crystal, space group, system, method, remark, result, measured
BaCa2Bi2, "P-3m1, #164", -, LDA, -, shear modulus (Hill average) 17.10 GPa; Young's modulus (Hill average) 43.60 GPa; elastic constant C11 55.26 GPa; elastic constant C12 25.38 GPa; elastic constant C13 23.33 GPa, -
Sc2InAlN4, C2/m, -, PET-OMat-S (machine-learned potential), -, shear modulus (Hill average) 111.6 GPa; Young's modulus (Hill average) 280.6 GPa; Poisson's ratio (Hill average) 0.257; longitudinal speed of sound in a polycrystal 7.985 km/s; transverse speed of sound in a polycrystal 4.564 km/s; elastic Debye temperature 675.9 K, -
GaP, "R-3m, #166", -, PET-MAD-S 1.6 (machine-learned potential), -, shear modulus (Hill average) 50.72 GPa; Young's modulus (Hill average) 124.9 GPa; energy relative to the zinc blende structure 130.9 meV/atom; Poisson's ratio (Hill average) 0.231; Vickers hardness (empirical estimate) 7.658 GPa; longitudinal speed of sound in a polycrystal 5.930 km/s, "GaP (F-43m): shear modulus 56.5 GPa, Young's modulus 140 GPa, Poisson's ratio 0.31 (single crystal), Knoop hardness 9.5 GPa, longitudinal speed of sound 6.32 km/s (298 K)"
AlGaAs2, "P4/mmm, #123", -, SevenNet-l3i5 (machine-learned potential), -, shear modulus (Hill average) 27.30 GPa; Young's modulus (Hill average) 73.50 GPa; elastic constant C11 111.0 GPa; elastic constant C12 74.99 GPa; elastic constant C13 49.29 GPa; elastic constant C33 148.9 GPa, -
FeCoNi, "I4mm, #107", -, EAM (force field), -, shear modulus (Hill average) 56.62 GPa; Young's modulus (Hill average) 151.4 GPa; elastic constant C11 265.8 GPa; elastic constant C12 59.79 GPa; elastic constant C13 142.8 GPa; elastic constant C33 175.1 GPa, "FeCoNi (alloy, Fm-3m): Young's modulus 174 GPa (isotropic average from single-crystal sound velocities); FeCoNi (fcc, Fm-3m): shear modulus 62.1 GPa"
MgZnO2, "P3m1, #156", -, GGA-PBE, -, shear modulus (Hill average) 44.49 GPa; Young's modulus (Hill average) 118.9 GPa; energy relative to the Pmc21 structure 2.28 meV/atom, -
AuInAl, F-43m, -, SevenNet-l3i5 (machine-learned potential), -, shear modulus (Hill average) 9.85 GPa; Young's modulus (Hill average) 28.43 GPa; elastic constant C11 97.75 GPa; elastic constant C12 75.26 GPa; elastic constant C44 9.02 GPa; Poisson's ratio (Hill average) 0.443, -
GaAlN2, "P3m1, #156", same cell size and shape as InAlN2, GGA-PBE, -, shear modulus (Hill average) 93.46 GPa; Young's modulus (Hill average) 202.3 GPa; elastic constant C11 224.2 GPa; elastic constant C12 25.59 GPa; elastic constant C13 6.52 GPa, -
Al2AsP, "P-4m2, #115", -, SevenNet-0+D3(BJ) (machine-learned potential), -, shear modulus (Hill average) 32.31 GPa; Young's modulus (Hill average) 86.30 GPa; elastic constant C11 134.2 GPa; elastic constant C12 49.40 GPa; elastic constant C13 73.65 GPa; elastic constant C33 126.8 GPa, -
W2MoSnS8, "P-6m2, #187", -, GFN1-xTB (tight binding), doubtful: it relaxed to a cell whose proportions differ from the given one's by over 8%, shear modulus (Hill average) 26.75 GPa; Young's modulus (Hill average) 70.99 GPa; elastic constant C11 192.9 GPa; elastic constant C12 48.02 GPa; elastic constant C13 19.44 GPa, -
Hg2SeTe, "P3m1, #156", same cell size and shape as Cd2SeTe, GGA-PBE, doubtful, shear modulus (Hill average) 11.06 GPa; Young's modulus (Hill average) 30.54 GPa; elastic constant C11 57.22 GPa; elastic constant C12 39.22 GPa; elastic constant C13 29.48 GPa; elastic constant C33 71.56 GPa, -
MoSSe, "P6_3mc, #186", -, MACE-MPA-0+D3(BJ) (machine-learned potential), -, shear modulus (Hill average) 39.97 GPa; Young's modulus (Hill average) 101.0 GPa; elastic constant C11 240.8 GPa; elastic constant C12 52.49 GPa; elastic constant C13 18.22 GPa; elastic constant C33 80.91 GPa, -